## rhombohedral GaBa [R-3m]
optB86b-vdW results
volume: 37.9 Å³ per atom

## tetragonal TaYSr2O6 [I4/m]
HSE results
energy of formation: -3.27 eV per atom

## orthorhombic Pt3Hf2 [Cmcm]
r2SCAN+rVV10 results
volume: 17.4 Å³ per atom

## hexagonal CdAuLa [P-62m]
GGA-PBEsol results
bulk modulus: 79 GPa

## cubic SnCu4Sc [F-43m]
r²SCAN results
net moment: 0.00 μB per atom

## HfSn2 [P6222]
r2SCAN+rVV10 results
width of the hyperbolic range of photon energy: 0.00 eV
chroma C*: 2
lightness L*: 79
redness a*: 2
yellowness b*: -1
least plasma energy over polarisations: 4.42 eV

## tetragonal ordered AgIn0.5Ga0.5S2 [I-4]
AMSET without the carriers' screening of phonons (r2SCAN's bands fitted to HSE06's, with spin-orbit coupling) results
mobility of electrons at 600 K by AMSET: 103 cm²/(V s)
peak power factor with electrons at 600 K by AMSET: 4.3 μW/(cm K²)
Seebeck coefficient with 10¹⁹ electrons per cm³ at 600 K by AMSET: -182 μV/K
peak figure of merit with electrons at 600 K for an assumed lattice: 0.21
mobility of electrons at 600 K by AMSET along the second-best axis: 99 cm²/(V s)
rate at which polar phonons scatter electrons in the pure crystal at 600 K: 77.4 per ps

## rhombohedral Zr7Sr2O16 [R-3]
Boltzmann equation in the hybrid HSE06 results
share of the lattice thermal conductivity that is tunnelling between modes at 300 K by the Boltzmann equation in HSE06: 12.60 %
ratio of the best direction's lattice thermal conductivity to the worst's at 300 K by the Boltzmann equation in HSE06: 1.18
lattice thermal conductivity in HSE06 at 300 K in the worst direction: 5.43 W/(m K)
mean width of the phonons, as a share of their frequency, at 300 K by the Boltzmann equation in HSE06: 2.42 %
mean lattice thermal conductivity at 300 K by the Boltzmann equation in HSE06: 5.75 W/(m K)

## monoclinic TlTeS [P21]
HSE06 with spin-orbit coupling results
spin splitting at the conduction edge in HSE06: 12 meV
linear coefficient of the conduction edge's spin splitting in HSE06: 0.32 eV Å
share of Rashba's pattern in the conduction edge's spins in HSE06: 0.00 %
share of the conduction edge's spins on one axis in HSE06: 100 %
overall share of the conduction edge's spins on one axis in HSE06: 100 %
valley splitting of the valence edge in HSE06: 0.000 meV

## tetragonal Al3AgAs2Te2 [P-4m2]
HSE results
remark: without LO-TO splitting
top optical phonon: 381 cm⁻¹

## soda niter (NaNO3)
rev-vdW-DF2 results
volume: 12.4 Å³ per atom
measured: volume = 12.28 Å³/atom (diffraction)

## La2SbO [P4/nmm]
anisotropic Eliashberg theory in r2SCAN results
superconducting temperature by anisotropic Eliashberg theory in r2SCAN: 0.6 K

## trigonal TaAl3Sr3Si2O14 [P321]
r2SCANh results
electronic permittivity: 2.96
lowest optical vibration at Γ: 75 cm⁻¹
highest vibration at Γ, with the longitudinal shift: 1063 cm⁻¹

## Y2SiTe [I41/amd], (101) surface
r2SCAN+rVV10 results
surface energy: 0.89 J/m²

## cubic ordered Mg0.75Hg0.25Se [P-43m]
r2SCAN+rVV10 results
shear modulus: 16 GPa
Young's modulus: 43 GPa

## tetragonal InMg2CuS4 [I-42m]
Kwant, on bands from HSE06 with spin-orbit coupling results
peak forward tunnelling current: -0.12 log₁₀ of A/cm²
tunnelling resistance at zero bias: -1.6 log₁₀ of Ω cm²
tunnelling current at a reverse bias of 0.3 V: 2.4 log₁₀ of A/cm²

## monoclinic Sn3Ca2O8 [C2/m], temperature: 300
HSE results
lattice thermal conductivity along c at 300 K by the Boltzmann equation in HSE06: 12.58 W/(m K)

## cubic Co20V3B6 [Fm-3m]
r2SCAN+DMFT at 600 K with a fixed double counting, paramagnetic, with an assumed rate for phonons results
resistivity at 600 K by DMFT: 94 μΩ cm

## GaSiO3 [P-31m]
the Wannier-Mott model (on r2SCAN's masses and permittivity) results
binding energy of the exciton by the Wannier-Mott model: 0.310 eV
radius of the exciton by the Wannier-Mott model: 7.0 Å

## monoclinic Mn3Fe3P4O16 [P21]
HSE results
calculated least direct gap: 3.95 eV

## Hf2ZrN [C2221]
r²SCAN results
shear modulus: 79 GPa
Young's modulus: 203 GPa

## orthorhombic Al15Rh7Ti8 [Imm2]
r²SCAN results
net moment: 0.00 μB per atom

## α-GeSe [Pnma]
derived from AMSET without the carriers' screening of phonons (r2SCAN's bands fitted to HSE06's, with spin-orbit coupling), and from the phonons' Boltzmann equation (r2SCAN+D4) results
peak figure of merit with electrons at 300 K for the calculated lattice: 0.185

## rhombohedral Sb2AsTe [R-3m]
r2SCAN+rVV10 results
energy of formation: 0.05 eV per atom

## α-V2Zn2O7 [C2/c]
r2SCAN+D4 results
bulk modulus: 62 GPa
measured: bulk modulus = 58 GPa (powder, synchrotron XRD under pressure)

## LaIn4 [Imma]
r²SCAN results
shear modulus: 25 GPa
Young's modulus: 65 GPa

## CaGa2N2 [R-3m]
perturbation theory (r2SCAN) results
electronic permittivity, as AMSET was given it: 7.0

## GaAs
HSE results
calculated least direct gap: 1.34 eV
calculated band gap with spin-orbit coupling: 1.22 eV
measured: band gap = 1.4 eV (cubic, 298 K), band gap = 1.42 eV (zincblende, 300 K, spectroscopic ellipsometry)

## tetragonal Ga2SbS4 [P4/nnc]
r2SCAN+rVV10 results
net moment: 0.00 μB per atom

## γ′-GaSe [R-3m]
r²SCAN results
mean electron mass: 0.29 electron masses
measured: GaSe (phase not stated): electron mass = 0.3 m_e (along c, direct-gap conduction band minimum)

## Y4CN [Imma]
phonons alone in r2SCAN, at 300 K results
mean free path of electrons at 300 K in r2SCAN, with any correction for spin-orbit coupling: 4.5 nm
phonon-limited resistivity at 300 K: 53.52 μΩ cm

## (310)-oriented tetragonal Ga2CaTe4 surface [I422]
r2SCAN+rVV10 results
surface energy: 0.45 J/m²